compound  space group  case  functional  remark  calculated smallest direct gap [eV]  lab value
PbCdSe2  R-3m  +2% [0001] uniaxial strain  evGW0@r2SCAN  -  1.390  -
RbKAg2Se2  P4mm  -  HSE06  -  1.410  -
LiNbO3-type MgTiO3  R3c  -1% uniaxial strain along [11-20]  DD-r2SCANH  -  6.039  unstrained MgTiO3 (R-3): band gap 3.7 eV (298 K)
Rb2BaThTe4  P2/m  -  PBEsol  -  1.352  -
Cd3PBrI2  Pm  -  HSE06  -  2.200  -
AlN  R3m  +1.6% strain along [0001], no Poisson relaxation  HSE06  -  5.482  AlN (F-43m): smallest direct gap 5.93 eV (film, spectroscopic ellipsometry)
KBaAs  F-43m  constrained to the KBaP lattice  HSE06  -  1.949  -
Sr2Zn3CdO6  C2  constrained to the Ba2Zn3CdO6 lattice  AM05  -  0.862  -
Sr3AsBr3  Pm-3m  -  DD-r2SCANH  -  2.929  -
SrAgSCl  P4/nmm  +2.4% strain along [001], no Poisson relaxation  PBE0  -  2.829  -
RbK2LaBr6  R3  -0.5% (0001) biaxial strain  HSE06  -  5.803  -
two-layer pseudowollastonite (CaSiO3)  C2/c  -  evGW0@r2SCAN  -  7.644  -
Mg2Hg3Zn3Te8  P3m1  -  LDA  doubtful: the gap is so narrow that the bands may be crossed or inverted  0.028  -
KAuBr2  P63/mmc  -  HSE06  -  4.427  -
Rb2SBr4I2  C2/m  -  GW (G0W0 from HSE06)  -  2.700  -
AuSbO4  C2/c  -  HSE06  -  3.751  -
Ga2Al4P3Sb3  P3m1  constrained to the Ga2Al4P3As3 lattice  HLE17  -  0.203  -
wurtsalt ZnZrN2  P3m1  under an applied pressure of 10 GPa  HSE06  -  3.875  -
CsZnAs  P4/nmm  -  HSEsol  -  0.421  -
ZnSiN2  R3m  under an applied pressure of 9 GPa  GW (G0W0 from r2SCAN)  -  2.478  -
Cs2TlInCl4  P2/m  -  PBEsol  -  2.824  -
Ca3GaAsO3  P63/mmc  -  DD-RSH-CAM  -  1.886  -
GeSe2  I-42d  -  MN15  -  4.131  GeSe2 (P21/c): band gap 2.5 eV (crystalline)
Ba2MnH7  Cm  on the lattice of Ba2ReH7  HSE06  -  2.803  -